When a neutral missing sulfur atom in S2 Si1 Te3 Y6 [C2/m, monoclinic] (36-atom supercell) is calculated with HSE12s, the N(E) within ~0.4 eV of E_F is 0.361 states/eV per atom.

When NiSeO3 [Pnma] is calculated with r2SCAN+rVV10 (remark: not the ground state), the largest atomic spin magnetic moment is 1.708 μ_B. In experiments on it, the ordered moment is 2.11 μB (for Ni, 2.3 K, neutron powder diffraction).

We ran HSE06+D3(BJ) on W4Te3S5 [Pm] and found that its E_f is -0.57 eV/atom.

We ran HSE06 on aluminum replacing silicon in Rh2 Si1 [Pnma, orthorhombic] (1 out of 8) and found that its substitution energy E_sub is 0.16 eV.

When a neutral Cu interstitial in Ga2AlBAs4 [Cm] (48-atom cell, from the pure elements) is calculated with PBEsol+D3(BJ) (remark: doubtful: it includes the strain energy of another functional's geometry), the defect formation enthalpy ΔH_f is 1.60 eV.

We ran HSE03 on the (11-20) surface of VSnO2 [R-3m] (7.6 Å film) and found that its magnetic moment per atom is 0.38 μB per atom.

We ran HSE12s on a 2D sheet of Mo1 Pt1 S6 Sn1 [P312, trigonal] (3-layer) and found that its electron affinity is 5.73 eV.

We ran PET-OMAD-S (machine-learned potential) on As1 Ca3 Hg2 P3 [Cm, monoclinic] and found that its bulk elastic modulus is 54 GPa.

When Mn4Al3Zn [I4/mmm] is calculated with PBEsol, the mixing energy relative to MnAl and MnZn in the P4/mmm structure is 1.522 meV/atom, the Voigt-Reuss-Hill Poisson ratio ν_VRH is 0.252, the v_L (polycrystal) is 6.507 km/s, the speed of sound (shear waves, polycrystal) is 3.749 km/s and the Θ_D (elastic) is 530.6 K.

When Ca2 S6 Sn1 Zr1 [P2_1/c, monoclinic] is calculated with PET-OMAD-S (machine-learned potential) (remark: without LO-TO splitting), the highest Γ-point phonon frequency is 366 1/cm.

We ran r2SCAN+D3(BJ)-ATM on Al1 Ga1 Se4 Sr1 (100) [P4/nbm, tetragonal] (11.5 Å slab) and found that its surface energy per unit area is 0.36 J m⁻².

We ran MGGAC on a neutral missing hydrogen atom (site 2 of 2) in Ca1 Cd1 Cl2 H2 O2 [P3m1, trigonal] (32-atom supercell) and found that its calculated largest gap near E_F is 2.180 eV and its calculated E_LUMO − E_HOMO is 2.180 eV.

When Zr5Ga3 [I4/mcm] is calculated with N12, the N(E) within ~0.4 eV of E_F is 1.060 states/eV per atom.

When neutral copper in an interstitial position in Ba4 Bi2 O1 [P2_1/m, monoclinic] (28-atom cell, chemical potentials of the pure elements) is calculated with MACE-MPA-0 (machine-learned potential), the defect formation enthalpy ΔH_f is 0.94 eV.

When Al1 Mg2 Zn2 (100) [P4/mbm, tetragonal] (6.6 Å slab) is calculated with r²SCAN, the vacuum work function is 3.73 eV.

We ran PBEsol on MnFe2Al3 [P4/mmm] and found that its unit cell dimension a is 2.847 Å, its lattice parameter c is 8.768 Å, its ρ is 5.783 g/cm^3, its mean NN distance is 2.463 Å and its minimum distance between any two atoms is 2.437 Å.

We ran PBEsol+SOC on copper replacing germanium (5-fold site) in post-titanite CaGe2O5 (1 out of 8) and found that its total magnetic moment per cell is 1 μ_B, its largest atomic spin magnetic moment is 0.511 μ_B and its largest orbital moment magnitude on any atom is 0.009 μ_B.

We ran PBEsol on the neutral gallium self-interstitial in Ga5 Ta6 [P6_3/mmc, hexagonal] (44-atom supercell) and found that its N(E) within ~0.4 eV of E_F is 0.384 states/eV per atom.

We ran r2SCAN+D3(BJ)-ATM on tin replacing niobium in Ca2 Nb2 O7 [Fd-3m, cubic] (1 out of 8) and found that its total magnetic moment per cell is 1 μ_B and its largest atomic spin magnetic moment is 0.248 μ_B.

When the (110) surface of Sc5ZrAu4 [P4/mmm] (9.4 Å film) is calculated with SOGGA, the vacuum work function is 3.54 eV.

We ran PBEsol on AgBS2 [P21] and found that its Θ_D (elastic) is 279.0 K.

We ran PBEsol on As2 Ga4 N1 P1 (100) [I-42m, tetragonal] (5.3 Å slab) and found that its electron affinity is 4.60 eV.

We ran PBEsol on phosphorus replacing nitrogen in Ge3 N1 Zr5 [P6_3/mcm, hexagonal] (1 out of 4) and found that its N(E) within ~0.4 eV of E_F is 0.451 states/eV per atom.

We ran r2SCAN+rVV10 on a 2D sheet of O1 Te1 Zr1 [P4/nmm, tetragonal] (1L) and found that its m_h* (harmonic average over directions) is 0.323 m_0.

When Nb2 S1 Se1 Te2 [P3m1, trigonal] is calculated with r2SCAN+D3(BJ) (remark: doubtful: the cell's symmetry or starting geometry may have kept it from a lower structure), the N(E) within ~0.4 eV of E_F is 0.679 states/eV per atom.

When Ag1 Ba2 Cu3 O4 [C2/m, monoclinic] is calculated with SevenNet-0 (machine-learned potential), the bulk elastic modulus is 62 GPa.

We ran r2SCAN+D3(BJ)-ATM on the (001) surface of YCu4 [I4/mmm] (4.4 Å film) (remark: doubtful) and found that its N(E) within ~0.2 eV of E_F is 0.598 states/eV per atom.

We ran HSE06 on a neutral missing germanium atom in Ge3 Nb2 Ti3 [P6_3/mcm, hexagonal] (32-atom cell, chemical potentials of the pure elements) (remark: doubtful: it includes the strain energy of another functional's geometry) and found that its defect formation enthalpy ΔH_f is 4.01 eV.

We ran HSE06 on oxygen replacing nitrogen in Al1 Mg1 N1 Y2 [P4/mmm, tetragonal] (1 out of 8) and found that its N(E) within ~0.4 eV of E_F is 0.208 states/eV per atom.

We ran r2SCAN+rVV10 on S1 Sc2 Se1 Te1 [Cm, monoclinic] and found that its m_h* (harmonic average over directions) is 0.507 m_0 and its mixing energy relative to Sc2Se2Te and Sc2S2Te in the R3m structure is 6.914 meV/atom.

We ran PBEsol on a neutral Zr-on-Y antisite in Y2ZrZn3 [P-3m1] (36-atom cell) and found that its N(E) within ~0.4 eV of E_F is 0.916 states/eV per atom.

We ran PBEsol on Ti substituting for Zn (site 2 of 2) in Zn3V2O8 [Cmce] (1 in 6) and found that its substitution energy E_sub is -2.63 eV.